[DFT (PBEsol)] O6 Pb2 Ti1 Zr1 (Pmm2), +0.5% biaxial strain in the (010) plane: volume per atom = 14 A^3/atom
[revPBE] CuAu-ordered Ga2PAs (P-4m2): volume per atom = 23 A^3/atom
[DFT (PBE)] Hg4 S1 Se1 Te2 (P3m1): volume per atom = 33 A^3/atom
[DFT (PBEsol)] orthorhombic ZnGeN2 (Pna21), -1.5% biaxial strain in the (001) plane: volume per atom = 11 A^3/atom [experiment: unstrained ZnGeN2 (Pna21): volume 11.40 Å³/atom (diffraction)]
[DFT (PBEsol)] Co1 Ni1 Si4 (R-3m), at 16 GPa: volume per atom = 12 A^3/atom
[r²SCAN+D3(BJ)] Cd1 O2 Sn1 (P4mm), at 1 GPa: volume per atom = 16 A^3/atom
[DFT (LDA)] Hf2Au (I4/mmm): volume per atom = 19 A^3/atom [experiment: volume 20.19 Å³/atom (diffraction)]
[DFT (LDA)] CuAu-ordered AlGaN2: volume per atom = 11 A^3/atom